{"compound": "HgPbSSe", "space_group": "P3m1, no. 156", "method": "PET-OMat-S (machine-learned potential)", "cell volume per atom [A^3/atom]": 33.7}
{"compound": "NaLaZr2O6", "space_group": "Pmma", "system": "Pmma order with 67% unlike pairs", "method": "SevenNet-0+D3(BJ) (machine-learned potential)", "cell volume per atom [A^3/atom]": 13.7}
{"compound": "Ag3LaBa2O6", "space_group": "P4/mmm, no. 123", "system": "+3% biaxial strain in the (110) plane", "method": "PBEsol", "cell volume per atom [A^3/atom]": 17.8}
{"compound": "zinc-blende AlP", "space_group": "F-43m", "system": "-2% biaxial strain in the (001) plane", "method": "r2SCAN", "cell volume per atom [A^3/atom]": 20.1}
{"compound": "BiInNi2", "space_group": "P4mm, no. 99", "method": "r2SCAN", "cell volume per atom [A^3/atom]": 17.7}
{"compound": "LiAsSe2", "space_group": "C2/m, no. 12", "system": "started as C2/m", "experimental value": "LiAsSe2 (Cc): volume 21.74 Å³/atom (100 K, diffraction)", "method": "PBEsol", "cell volume per atom [A^3/atom]": 20.5}
{"compound": "Fe3Ir", "space_group": "Cmmm, no. 65", "system": "at 4 GPa", "method": "PBEsol", "cell volume per atom [A^3/atom]": 12.1}
{"compound": "nevskite (bismuth monoselenide)", "system": "-4.5% biaxial strain in the (0001) plane", "experimental value": "unstrained BiSe (Fm-3m): volume 26.87 Å³/atom (diffraction)", "method": "PBE+D3(BJ)", "cell volume per atom [A^3/atom]": 28.1}
{"compound": "Zn2Co3NiO8", "space_group": "R-3m", "method": "PBE+U", "cell volume per atom [A^3/atom]": 9.8}
{"compound": "rocksalt terbium monoarsenide", "system": "-0.5% uniaxial strain along [110]", "experimental value": "unstrained TbAs (Fm-3m): volume 24.73 Å³/atom (diffraction)", "method": "MACE-MPA-0 (machine-learned potential)", "cell volume per atom [A^3/atom]": 25.1}
{"compound": "Zn2Cd2S3Se", "space_group": "P3m1, no. 156", "method": "MACE-MPA-0 (machine-learned potential)", "cell volume per atom [A^3/atom]": 24.1}
{"compound": "2H-barium manganese trioxide", "space_group": "P63/mmc, no. 194", "experimental value": "volume 13.54 Å³/atom (diffraction)", "method": "PBEsol", "cell volume per atom [A^3/atom]": 13.5}
{"compound": "Ag8S", "space_group": "Immm, no. 71", "system": "started as Immm", "method": "LDA", "cell volume per atom [A^3/atom]": 17.8}
{"compound": "Li2MgGeO4", "space_group": "C2/m", "method": "PBEsol", "cell volume per atom [A^3/atom]": 8.8}
{"compound": "ZrNbW2N4", "space_group": "Pmm2", "method": "PET-OMat-S (machine-learned potential)", "cell volume per atom [A^3/atom]": 10.8}
{"compound": "epsilon-gallium monoselenide", "system": "+2.4% uniaxial strain along [11-20]", "experimental value": "unstrained GaSe (P-6m2): volume 24.14 Å³/atom (diffraction)", "method": "PET-OMAD-S+D3(BJ) (machine-learned potential)", "cell volume per atom [A^3/atom]": 23.1}
{"compound": "MoLaMgRbO6", "space_group": "F-43m, no. 216", "method": "PET-OMat-S+D3(BJ) (machine-learned potential)", "cell volume per atom [A^3/atom]": 12.6}
{"compound": "Ni2Ti2HfSi3", "space_group": "Pm, no. 6", "system": "+3% biaxial strain in the (001) plane", "method": "PET-OMat-S (machine-learned potential)", "cell volume per atom [A^3/atom]": 15.0}
{"compound": "MnMgSeTe", "space_group": "Pmm2, no. 25", "method": "PBEsol", "remark": "not the ground state", "cell volume per atom [A^3/atom]": 28.4}
{"compound": "BiInAu10", "space_group": "C2, no. 5", "system": "-0.5% biaxial strain in the (100) plane", "method": "PBEsol", "cell volume per atom [A^3/atom]": 18.3}
{"compound": "AgBS2", "space_group": "R3m, no. 160", "method": "PBE", "cell volume per atom [A^3/atom]": 16.7}
{"compound": "NiCoGe", "space_group": "P3m1, no. 156", "method": "PET-OMat-S (machine-learned potential)", "cell volume per atom [A^3/atom]": 11.7}
{"compound": "ReMoO6", "space_group": "P4/mmm", "system": "+2% uniaxial strain along [100]", "method": "r2SCAN", "cell volume per atom [A^3/atom]": 13.6}
{"compound": "Ta2Br", "space_group": "C2/m, no. 12", "method": "PW91", "cell volume per atom [A^3/atom]": 19.7}